crystal  space group  theory  result  experiment
Pd6InBi11  Cm, #8  r2SCAN  density 11.07 g cm⁻³; E_hull (compound itself excluded from the hull) 38 meV/atom; crystal binding energy relative to isolated atoms 3.10 eV atom⁻¹; electronic density of states at the Fermi level N(E_F) 0.39 per eV per atom  -
RbYS2  R-3m, #166  r2SCAN+rVV10  atomic volume 27 Å³ per atom  volume = 26.95 Å³/atom (302 K, diffraction)
Tl2WO6  P2/c, #13  HSE06  calculated band gap 2.5 eV  -
WC-type tungsten mononitride  -  r2SCAN  incompressibility 402 GPa  bulk modulus = 342 GPa (powder, hydrostatic volume compression)